First-principles data

As measured, unstrained MoGe2 (Pnma) has a volume of 15.65 Å³/atom (diffraction). When C11b molybdenum digermanide ((001) plane strained biaxially by +0.5%) is calculated with PBEsol, the mean atomic volume is 15.0 Å3/atom. We ran r2SCAN on PbSi2Ge3 (Cm) and found that its mean atomic volume is 24.4 Å3/atom. In experiments on HfSiO4 (I41/amd), the volume is 10.73 Å³/atom (diffraction). When hafnium orthosilicate (HfSiO4) (I-4m2) is calculated with LDA, the mean atomic volume is 11.1 Å3/atom. Experiment gives unstrained SiC (P3m1) a volume of 10.33 Å³/atom (diffraction). We ran GFN1-xTB (tight binding) on 15R-silicon carbide ((0001) plane strained biaxially by +2.4%) and found that its mean atomic volume is 11.7 Å3/atom.